Simulation summary

With OFR2, we obtain for Ni1 Pd1 Si4 (space group R3̄m) a mean atomic volume of 14 Å³ per atom.
Calculations on alpha-beryllium sulphate with DFT-PBEsol yield a lattice parameter a of 4.529 Å, a lattice parameter c of 6.931 Å, a density of 2.454 g/cm^3 and an average nearest-neighbor distance of 1.505 Å. Experiment gives BeSO4 (I-4) a = 4.493, c = 6.894 Å (tetragonal) and a density of 2.43 g/cm³ (printed as specific gravity).
Calculations on ordered TiS₁.₅Te₀.₅ (space group P3m1) with DFT (r2SCAN) yield a N(E) within ~0.2 eV of E_F of 0.324 states/eV per atom.
With hybrid DFT (HSE06), we obtain for Ca6ZrSe2S6 (space group Fm-3m) a calculated smallest direct gap of 3.072 eV.
Calculations on O1 Se1 Ti1 Zr1 (space group P6̄m2) with DFT (r2SCAN) yield a formation enthalpy of -1.8 eV per atom.
Calculations on Ni1 Pt1 Si2 (space group Pmn2₁) with MACE-MPA-0 (machine-learned potential) yield a mean atomic volume of 14 Å³ per atom.
Calculations on Hg1 Se1 Te2 Zn2 (space group Imm2) with DFT-PBEsol yield a Θ_D (elastic) of 193.4 K.
With rVV10, we obtain for Pt3 S4 Se4 Zr1 (space group P3m1) (remark: doubtful: the cell and its end members may not have kept one structure) a formation energy referenced to the P3m1 phases of PtSSe and ZrSSe of 65.11 meV atom⁻¹.
Calculations on ordered ZnS₀.₈Te₀.₂ (space group P3m1) (ε_[11̄00] = -2%, uniaxial) with HSE12s yield a calculated smallest direct gap of 0.989 eV, an elastic strain energy of 2.385 meV atom⁻¹ and a longitudinal stress in uniaxial tension (+) or compression (−) of -1.750 GPa.
Calculations on W10CuAg (space group Immm) with DFT-PBEsol yield a mean atomic volume of 16 Å³ per atom.
With PBEsol+D3(BJ), we obtain for ordered Cd₀.₂₅Hg₀.₂₅Zn₀.₅S (space group Cm) a m_h* (harmonic average over directions) of 0.297 mₑ.
With DFT-PBEsol, we obtain for tetragonal silver indium diselenide ((110) biaxial strain, ε = +0.5%) a calculated VBM–CBM gap of 0.0 eV. Measurements on unstrained AgInSe2 (chalcopyrite, I-42d) find a band gap of 1.23 eV (200 K, optical absorption).
Calculations on Be1 Se1 Te4 Zn4 (space group Imm2) with PET-OMAD-S+D3(BJ) (machine-learned potential) yield a mean atomic volume of 25 Å³ per atom.
Calculations on Ge1 Nb2 O8 Sr1 (space group C2/m) (-3% biaxial strain in (001), no Poisson relaxation) with SOGGA11-X yield a calculated VBM–CBM gap of 7.8 eV.
With DFT (LDA), we obtain for Ga1 In1 S2 Te1 (space group Cc) (remark: doubtful: it includes the strain energy of another functional's geometry) a formation enthalpy of -0.5 eV per atom.
With DFT (r2SCAN), we obtain for Ag1 Mg1 Sr2 (space group Amm2) a mean atomic volume of 36 Å³ per atom.
With r2SCAN+rVV10, we obtain for Fe1 Ga2 O4 (space group P3̄m1) a formation enthalpy of -1.8 eV per atom.
With r2SCAN+D3(BJ), we obtain for Ge1 In2 O7 Si1 (space group P2₁) a mean atomic volume of 12 Å³ per atom.
With HSE06+BSE, we obtain for Cs1 F1 H1 (space group C2/m) (ε_[100] = -0.75%, uniaxial) a ground-state direct-exciton binding energy of 1.273 eV, a first bright exciton energy E_X of 6.044 eV and a n(589 nm) with excitonic effects of 1.568.
With r2SCAN+SOC, we obtain for Ag5 Ti1 (space group P6̄2m) a N(E) within ~0.2 eV of E_F of 0.760 states/eV per atom.
Calculations on C3 Mg2 N6 Zn1 (space group C2/m) with PET-OMat-S (machine-learned potential) yield a mean atomic volume of 11 Å³ per atom.
Calculations on C16 Zr₂Ni (space group I4/mcm) (ε_[110] = +1.5%, uniaxial) with DFT (r2SCAN) (remark: without LO-TO splitting) yield a highest-frequency Γ mode without LO–TO splitting of 208 1/cm.
With HISS, we obtain for 3R-copper indium oxide (ε_[112̄0] = -0.75%, uniaxial) a calculated smallest direct gap of 3.697 eV, an elastic strain energy of 0.389 meV atom⁻¹ and a longitudinal stress in uniaxial tension (+) or compression (−) of -1.246 GPa.
With r2SCAN+D3(BJ)-ATM, we obtain for MgBi4O8 (space group P-1) (-1% biaxial strain in the (001) plane) a mean atomic volume of 15 Å³ per atom.